Calculations on Ti2CuAl [P4/mmm] with MACE-MPA-0 (machine-learned potential) (remark: without LO-TO splitting) yield an ω_max(Γ) of 318 1/cm. As measured, unstrained Se (trigonal selenium, P3121) has a highest zone-centre phonon of 237 cm⁻¹ (single crystal, A1, Raman). With r2SCAN+D3(BJ), we obtain for trigonal Se [P3121, trigonal] (+2% biaxial strain in the (0001) plane) (remark: without LO-TO splitting) an ω_max(Γ) of 240 1/cm. Calculations on hexagonal NbB2 (+2% uniaxial strain along [0001]) with DFT (r2SCAN) (remark: without LO-TO splitting) yield an ω_max(Γ) of 809 1/cm. Measurements on unstrained SrTiO3 (cubic perovskite, Pm-3m) find a highest zone-centre phonon of 546 cm⁻¹ (earlier experimental reports). With DFT-PBEsol, we obtain for cubic SrTiO3 [Pm-3m] (+1% biaxial strain in the (001) plane) (remark: without LO-TO splitting) an ω_max(Γ) of 534 1/cm. When unstrained FeSi (cubic B20, P213) is measured, the highest zone-centre phonon is 454 cm⁻¹ (single crystal, 4 K, far-infrared reflectivity). Calculations on ε-FeSi [P213, cubic] (-1% biaxial strain in the (111) plane) with PET-MAD-S 1.6 (machine-learned potential) (remark: without LO-TO splitting) yield an ω_max(Γ) of 481 1/cm. Calculations on WMoS2Se2 [P-6m2, hexagonal] with PET-OMAD-S+D3(BJ) (machine-learned potential) (remark: without LO-TO splitting) yield an ω_max(Γ) of 452 1/cm. With SevenNet-l3i5+D3(BJ) (machine-learned potential), we obtain for zinc-blende HfC (-1.2% uniaxial strain along [111]) (remark: without LO-TO splitting) an ω_max(Γ) of 489 1/cm. With PET-OMat-S (machine-learned potential), we obtain for Ti4FeS8 [F-43m, cubic] (remark: without LO-TO splitting) an ω_max(Γ) of 367 1/cm. Calculations on CuPt-ordered In2PAs (+2% biaxial strain in the (0001) plane, other dimensions held) with MACE-MPA-0 (machine-learned potential) (remark: without LO-TO splitting) yield an ω_max(Γ) of 279 1/cm. Calculations on chalcopyrite-type ZnSnSb2 (at 1 GPa) with DFT-PBEsol (remark: without LO-TO splitting) yield an ω_max(Γ) of 210 1/cm. Calculations on GaAlP2 [Pmc21, orthorhombic] with DFT-PBEsol (remark: without LO-TO splitting) yield an ω_max(Γ) of 434 1/cm. With DFT-PBEsol, we obtain for C15 ScAl2 (+4.5% biaxial strain in the (001) plane, other dimensions held) (remark: without LO-TO splitting) an ω_max(Γ) of 412 1/cm. With DFT-PBEsol, we obtain for Ga2AlC2 [I4/mmm] (remark: without LO-TO splitting) an ω_max(Γ) of 687 1/cm. With DFT-PBE, we obtain for W2IrNi [Pmmm, orthorhombic] (remark: without LO-TO splitting) an ω_max(Γ) of 232 1/cm. With PET-OMat-S (machine-learned potential), we obtain for PbSnSe2 [R-3m, rhombohedral] (remark: without LO-TO splitting) an ω_max(Γ) of 136 1/cm. Calculations on InGa3P2Sb2 [R3m, rhombohedral] with SevenNet-0 (machine-learned potential) (remark: without LO-TO splitting) yield an ω_max(Γ) of 344 1/cm. With DFT (r2SCAN), we obtain for In2Al2AsSb3 [Pmm2, orthorhombic] (remark: without LO-TO splitting) an ω_max(Γ) of 329 1/cm. With DFT-PBEsol, we obtain for Pt2ZnAg [P4/mmm, tetragonal] (-3% biaxial strain in the (001) plane, other dimensions held) (remark: without LO-TO splitting) an ω_max(Γ) of 239 1/cm. As measured, BaTiO3 (R3m) has a highest zone-centre phonon of 522 cm⁻¹ (single crystal, Raman scattering). Calculations on rhombohedral BaTiO3 [R3m, rhombohedral] with DFT-PBE (remark: without LO-TO splitting) yield an ω_max(Γ) of 539 1/cm. With MACE-MPA-0 (machine-learned potential), we obtain for In2GaAlS6 [R3] (remark: without LO-TO splitting) an ω_max(Γ) of 331 1/cm. With EAM (force field), we obtain for NiAuCuAl [F-43m, cubic] (remark: without LO-TO splitting) an ω_max(Γ) of 250 1/cm. Measurements on CuGaO2 (rhombohedral delafossite, R-3m) find a highest zone-centre phonon of 729 cm⁻¹ (Raman spectroscopy). Calculations on CuGaO2 [R3m] with SevenNet-l3i5 (machine-learned potential) (remark: without LO-TO splitting) yield an ω_max(Γ) of 564 1/cm. Calculations on perovskite CsCaCl3 (-3% biaxial strain in the (110) plane) with DFT (LDA) (remark: without LO-TO splitting) yield an ω_max(Γ) of 369 1/cm. Calculations on BaSrNCl [R3m, rhombohedral] (on the lattice of BaSrNBr) with SevenNet-l3i5 (machine-learned potential) (remark: without LO-TO splitting) yield an ω_max(Γ) of 321 1/cm. With MACE-MPA-0 (machine-learned potential), we obtain for TaRu2Co3 [P3m1, trigonal] (remark: without LO-TO splitting) an ω_max(Γ) of 249 1/cm. With PET-OMAD-S (machine-learned potential), we obtain for TiSi [Cmmm, orthorhombic] (+2.4% biaxial strain in the (100) plane) (remark: without LO-TO splitting) an ω_max(Γ) of 347 1/cm. Calculations on AgCoSn [I4/mmm, tetragonal] with PET-OMat-S (machine-learned potential) (remark: without LO-TO splitting) yield an ω_max(Γ) of 212 1/cm. Calculations on ScInN2 [C2/m, monoclinic] (-2.25% biaxial strain in the (001) plane, other dimensions held) with PET-MAD-S 1.6 (machine-learned potential) (remark: without LO-TO splitting) yield an ω_max(Γ) of 647 1/cm. Calculations on Zn2SeTe [P2] with DFT-PBEsol (remark: without LO-TO splitting) yield an ω_max(Γ) of 227 1/cm. With DFT-PBE, we obtain for CaMgHf2P4 [P4/mmm, tetragonal] (remark: without LO-TO splitting) an ω_max(Γ) of 399 1/cm. Calculations on Pb5Ge3Si2 [Cm, monoclinic] with PET-MAD-S 1.6 (machine-learned potential) (remark: without LO-TO splitting) yield an ω_max(Γ) of 342 1/cm. With MACE-MPA-0 (machine-learned potential), we obtain for InGaNSb [Pmm2, orthorhombic] (remark: doubtful: it relaxed to a cell whose proportions differ from the given one's by over 8%; without LO-TO splitting) an ω_max(Γ) of 441 1/cm.